## CuCaP2O7 (space group P21/c)
PBE0 results
static relative permittivity: 8
lab value: static permittivity = 7.33 (ceramic, at microwave frequency)

## L10 FePt (space group P4/mmm)
revPBE results
mean atomic volume: 14 Å3/atom
lab value: volume = 13.70 Å³/atom (diffraction)

## GdPd (space group Cmcm)
optB86b-vdW results
E_f: -0.9 eV atom⁻¹
lab value: formation enthalpy = -165 kJ/mol (by direct synthesis calorimetry)

## rock salt YS (space group Fm-3m)
vdW-DF2 results
E_f: -2.1 eV atom⁻¹

## vacancy-ordered double perovskite Cs2TeBr6
r2SCAN+D4 results
E_f: -1.2 eV atom⁻¹

## CuSCN (space group Pbca)
B3LYP results
lattice parameter a: 6.914 angstrom
lattice parameter b: 11.099 angstrom
unit cell dimension c: 7.494 angstrom
lab value: a = 6.662, b = 10.994, c = 7.224 Å (diffraction, on the paper's own axes)

## wurtzite AlN (space group P63mc)
GGA-PBEsol results
static relative permittivity: 9
lab value: static permittivity = 8.5 (wurtzite, 300 K)

## tenorite (CuO)
revPBE results
total magnetic moment per atom: 0.0 μB per atom